Calculated properties

Crystal; Symmetry; System; Functional; Remark; Result; lab value
Heusler VCo2Al; -; -; r2SCAN; -; V/N 11.7 A^3/atom; -
ordered Fe3Sn0.5Si0.5; #123; -; PBEsol+SOC; -; magnetic moment per atom 1.38 μB per atom; -
CsTlO2; R3m; -; r2SCAN; -; hole effective mass m_h* harmonically averaged over directions 1.705 m_e; -
BaScAl; #139; -; HSE06; -; ΔE_f -0.21 eV per atom; -
LiAgGa2Se4; #82; -; DD-RSH-CAM; -; computed band-gap energy 2.78 eV; Li0.5Ag0.5GaSe2 (alloy, I-42d): band gap = 2.2 eV
BaCuGe2; #166; -; PBEsol; without LO-TO splitting; top zone-centre optical mode 200 cm^-1; -
ordered ZrTe0.5Se0.5; #74; -; r2SCAN+D3(BJ)-ATM; -; ΔE_f -1.21 eV per atom; -
ordered In0.5Al0.5Sb; #156; -1.5% biaxial strain in the (0001) plane; r2SCAN; -; "E_strained − E_unstrained 5.109 meV atom⁻¹; mean in-plane stress σ_∥ (positive = tensile) -1.736 GPa"; -
W2TiMoTe8; #187; -1.5% uniaxial strain along [11-20]; r2SCAN+rVV10; -; V/N 26.0 A^3/atom; -
LaAlBr6; Fm-3m; -; HSE06; -; effective mass of electrons 0.38 m_e; -
Y2AgAuS4; Pm; -; vdW-DF-cx; -; hole effective mass m_h* harmonically averaged over directions 0.464 m_e; -
Al3BP3Sb; #38; -; PBEsol; -; "hole effective mass m_h* harmonically averaged over directions 0.293 m_e; Voigt–Reuss–Hill shear modulus 50.26 GPa; E_Hill 126.4 GPa; Hill-averaged Poisson ratio 0.258; empirically predicted hardness H_V 7.589 GPa"; -